Computed values

According to r²SCANh, spinel WAg<sub>2</sub>O<sub>4</sub> has a calculated minimum vertical gap between the valence and conduction bands of 3.03 eV, a calculated band gap with SOC of 2.95 eV, a ρ of 7.55 g/cm^3 and a signed distance to the hull of all other phases (positive above) of 11 meV atom⁻¹. In experiments on WAg2O4 (Fd-3m), the band gap is 3.21 eV (powder, diffuse reflectance). In experiments on WAg2O4 (high-temperature, Pnn2), the density is 7.88 g/cm³.

According to r²SCAN+U, CoCaO<sub>3</sub> (space group P2<sub>1</sub>/c) has a calculated minimum vertical gap between the valence and conduction bands of 0.32 eV.

According to r2SCAN meta-GGA, CrAlMgO<sub>4</sub> (space group Imma) has a calculated minimum vertical gap between the valence and conduction bands of 3.26 eV.

At the HSEsol level, CuLiS (space group F-43m) shows a calculated minimum vertical gap between the valence and conduction bands of 2.27 eV, a ρ of 4.08 g/cm^3 and a signed distance to the hull of all other phases (positive above) of -16 meV atom⁻¹.

According to HSE06 hybrid DFT, CdI2-type MgBr<sub>2</sub> has a calculated minimum vertical gap between the valence and conduction bands of 5.60 eV. Measurements on MgBr2 (P-3m1) find a band gap of 8.2 eV.

At the r²SCANh level, CoTiHfH<sub>4</sub> (space group R3m) shows a calculated minimum vertical gap between the valence and conduction bands of 1.01 eV and a ρ of 7.47 g/cm^3.

At the HSE06 hybrid DFT level, α-MnSe shows a calculated minimum vertical gap between the valence and conduction bands of 3.06 eV. Measurements on MnSe (F-43m) find a band gap of 3.4 eV (film).

At the HSE06 hybrid DFT level, GaRbH<sub>2</sub> (space group Pnma) shows a calculated minimum vertical gap between the valence and conduction bands of 2.20 eV.